Simulation summary

At the PET-OMat-S (machine-learned potential) level, ordered Hg0.2Cd0.8S0.4Se0.6 (R3m) shows a lowest ω_opt(Γ) (< 0 if imaginary) of 21.35 1/cm, a κl,avg (300 K) of 2.285 W/mK, a lattice contribution to the thermal conductivity normal to the c axis at 300 K of 2.498 W/mK and an isotropic average of the lattice thermal conductivity tensor at 300 K in the absence of isotopic disorder of 2.310 W/mK.
At the r2SCAN+SOC level, MoGa2Al (I4/mmm) shows a V/N of 14.8 Å3/atom.
At the PET-OMat-S+D3(BJ) (machine-learned potential) level, ordered In0.25Ga0.25Al0.5Sb (P-42m) (remark: without LO-TO splitting) shows a maximum zone-center phonon frequency (no LO-TO splitting) of 316 1/cm.
At the r2SCAN+D3(BJ)-ATM level, CaMg2H6 (P4/mmm) (+2.4% biaxial strain in the (110) plane) (remark: without LO-TO splitting) shows a maximum zone-center phonon frequency (no LO-TO splitting) of 1672 1/cm.
According to vdW-DF3-opt2, PdAu5 (Cmmm) has a density of electronic states g(E) within roughly 0.2 eV on either side of the Fermi level of 0.318 states/eV per atom.
According to PET-OMat-S (machine-learned potential), TaTiSn2C4 (P3m1) has a c44 of 26.30 GPa, a Poisson's ratio from the Hill-averaged bulk and shear moduli of 0.343, a longitudinal sound speed in the polycrystalline material of 5.396 km/s, a transverse wave speed cT in a polycrystalline solid of 2.637 km/s and a Debye temperature from elastic constants of 356.2 K.
At the DFT (r2SCAN) level, Si3C (R3m) (under 5 GPa) (remark: doubtful: the k-mesh, or the interpolation on it, may be too coarse) shows a basal-plane ρλ of 18.60 10⁻¹⁶ Ω m² and a ρ0λ along c of 26.78 10⁻¹⁶ Ω m².
According to HSE06+D3(BJ), InS (R-3m) has a theoretical minimum direct energy gap of 1.651 eV. In the lab, InS (Pnnm) shows a smallest direct gap of 2.44 eV (single crystal, 300 K, optical measurements).
At the LAK level, MoGeSi (P4/mmm) shows a formation energy from the elements of -0.18 eV per atom.
According to AM05, Mg2Ga2PN (Imma) has a V/N of 16.2 Å3/atom.
At the hybrid DFT (HSE06) level, ordered Mo0.5W0.5O2Cl2 (Pm) shows a theoretical electronic band gap of 3.24 eV.
According to DFT (r2SCAN), ZnAl2SnSb4 (I-42m) has a formation energy from the elements of -0.19 eV per atom.